DFT results

Calculations on Sn3S4Se2 (No. 12) with PBE+D3(BJ) yield an atomic volume of 23.6 A^3/atom.

Calculations on WMoSe3Te (No. 12) with PBE+D3(BJ) yield an atomic volume of 20.9 A^3/atom.

With r²SCAN, we obtain for Al6As4SbP (No. 21) an atomic volume of 23.4 A^3/atom.

With SevenNet-0 (machine-learned potential), we obtain for Ag3SbO4 (P-43n) an atomic volume of 15.9 A^3/atom.

With PET-OMat-S+D3(BJ) (machine-learned potential), we obtain for InN (F-43m) an atomic volume of 15.8 A^3/atom. When InN (P63mc) is measured, the volume is 15.39 Å³/atom (diffraction).

With GGA-PBEsol, we obtain for BaCaSr2Zr4O12 (No. 44) an atomic volume of 14.3 A^3/atom.

Calculations on WSeTe (No. 164) with LDA yield an atomic volume of 21.6 A^3/atom.

With PBEsol+D3(BJ), we obtain for tetragonal NaBH4 (No. 137) an atomic volume of 8.1 A^3/atom.